Simulation summary

When tetragonal Ca$_{2}$O$_{5}$Ti$_{2}$ (P4/mmm, tetragonal) is calculated with PBEsol+U, the volume is 12.3 Å³ per atom.

When monoclinic C$_{12}$H$_{16}$HgN$_{2}$S$_{8}$ (C2/m, monoclinic) is calculated with PET-OMAD-S+D3(BJ) (machine-learned potential), the volume is 12.8 Å³ per atom.

When In4Hf2PbO12 (P1) is calculated with PET-MAD-S 1.6 (machine-learned potential), the volume is 12.5 Å³ per atom.

We ran r2SCAN on hexagonal PdScSn (P$\bar{6}$2m, hexagonal) (under uniaxial strain of -2% in the [0001] direction) and found that its volume is 19.4 Å³ per atom.

When orthorhombic F$_{3}$OV (Aem2, orthorhombic) is calculated with MACE-MPA-0+D3(BJ) (machine-learned potential), the volume is 13.8 Å³ per atom. In the lab, F3OV (P21/c) shows a volume of 13.02 Å³/atom (183 K, diffraction).

When cubic IrNV$_{3}$ (Pm$\bar{3}$m, cubic) is calculated with HSE06, the volume is 11.5 Å³ per atom.

When 1T-PdSe$_{2}$ (P$\bar{3}$m1, trigonal) (under uniaxial strain of +2% in the [1$\bar{1}$00] direction) is calculated with r2SCAN, the volume is 20.6 Å³ per atom. Measurements on unstrained PdSe2 (Pbca) find a volume of 21.20 Å³/atom (diffraction).

We ran r2SCAN on monoclinic AgInTe$_{3}$Zn (Cm, monoclinic) and found that its volume is 32.1 Å³ per atom.

When trigonal SeSnTeZn (P3m1, trigonal) is calculated with rVV10, the volume is 30.7 Å³ per atom.

When orthorhombic Ca$_{7}$In$_{3}$O$_{2}$ (Cmmm, orthorhombic) is calculated with PBEsol, the volume is 23.0 Å³ per atom.

We ran PBEsol on Cs6RbKAu4P4 (Cm) and found that its volume is 32.3 Å³ per atom.

When TiTe3 (P21/m) is calculated with r2SCAN+D3(BJ), the volume is 27.1 Å³ per atom.

When rhombohedral O$_{4}$SiZr (R$\bar{3}$m, rhombohedral) is calculated with optB86b-vdW, the volume is 9.5 Å³ per atom. As measured, O4SiZr (I41/amd) has a volume of 10.86 Å³/atom (diffraction).

When tetragonal Al$_{5}$HfNi$_{2}$ (I4/mmm, tetragonal) (biaxial ε$_{∥}$ = -1.5%, (001) plane) is calculated with PBEsol, the volume is 14.0 Å³ per atom.

We ran r2SCAN on RhNiCu2Al4 (Imm2) and found that its volume is 12.7 Å³ per atom.

We ran PBEsol on monoclinic Hg$_{2}$MgS$_{6}$Zn$_{3}$ (Cm, monoclinic) and found that its volume is 21.6 Å³ per atom.

When cubic Al$_{12}$Mn (Im$\bar{3}$, cubic) is calculated with PBEsol, the volume is 15.8 Å³ per atom.

We ran MACE-MPA-0 (machine-learned potential) on tetragonal AgCdLiS$_{4}$Si (I$\bar{4}$, tetragonal) and found that its volume is 22.0 Å³ per atom.

We ran r2SCAN on rhombohedral Ca$_{2}$CdCo$_{3}$ (R$\bar{3}$m, rhombohedral) (moments aligned in the same direction) and found that its volume is 18.0 Å³ per atom.

We ran PBEsol on Cd7BeS6Se2 (P3m1) (+2% biaxial strain in the (11-20) plane) and found that its volume is 24.5 Å³ per atom.

We ran r2SCAN+D3(BJ) on trigonal Pt$_{4}$S$_{3}$Se$_{7}$Ti (P3m1, trigonal) and found that its volume is 20.6 Å³ per atom.

We ran PBEsol on orthorhombic InO$_{4}$W (Cmmm, orthorhombic) and found that its volume is 12.1 Å³ per atom.

When trigonal CNSi$_{2}$V$_{4}$ (P$\bar{3}$m1, trigonal) is calculated with r2SCAN+D3(BJ)-ATM, the volume is 11.0 Å³ per atom.

When rhombohedral Al$_{4}$CaCuGe$_{2}$ (R$\bar{3}$m, rhombohedral) is calculated with PBEsol, the volume is 19.0 Å³ per atom.

When tetragonal Br$_{2}$HTl (I4/mcm, tetragonal) is calculated with r2SCAN, the volume is 28.0 Å³ per atom.

When tetragonal AlAsCaNi$_{2}$ (I$\bar{4}$m2, tetragonal) is calculated with PBEsol, the volume is 16.1 Å³ per atom.

When Li8TiSnO8 (Amm2) is calculated with PBEsol, the volume is 10.2 Å³ per atom.

We ran PBEsol on tetragonal Ga$_{5}$Sc$_{4}$Sr (P4/mmm, tetragonal) and found that its volume is 19.8 Å³ per atom.

When trigonal AsSbZn (P3m1, trigonal) (biaxial ε$_{∥}$ = -1.5%, (0001) plane) is calculated with r2SCAN, the volume is 21.2 Å³ per atom.

When Cd5SSeTe3 (R3m, no. 160) ((0001) plane strained biaxially by +3%) is calculated with r2SCAN, the volume is 33.0 Å³ per atom.

When Fe4Pd3Ni (I4/mmm) (-1.6% biaxial strain in the (001) plane) is calculated with PBEsol, the volume is 12.4 Å³ per atom.

We ran PET-OMat-S (machine-learned potential) on rhombohedral CCdTi$_{2}$ (R$\bar{3}$m, rhombohedral) and found that its volume is 15.2 Å³ per atom.